Within r²SCAN+rVV10, SnCdTe₂ (P3m1, no. 156) ((0001) plane strained biaxially by -1.5%) is found to have a lowest zone-center optical phonon frequency (negative if imaginary) of 16.54 cm⁻¹.
Within DFT-LDA, Sn₃Te₂Se (R32, no. 155) is found to have a near-Fermi-level density of states (DOS, window half-width ≈ 0.2 eV) of 0.359 states/eV per atom.
Within SCAN+rVV10, cadmium metaphosphate (CdP₂O₆) (P3̄1m, no. 162) is found to have an atomic volume of 9.6 A^3/atom. Measurements on CdP2O6 (C2/c) find a volume of 13.41 Å³/atom (296 K, diffraction).
Within DFT-LDA, Ba2Sc2P2O (I4/mmm) is found to have a near-Fermi-level density of states (DOS, window half-width ≈ 0.2 eV) of 0.683 states/eV per atom.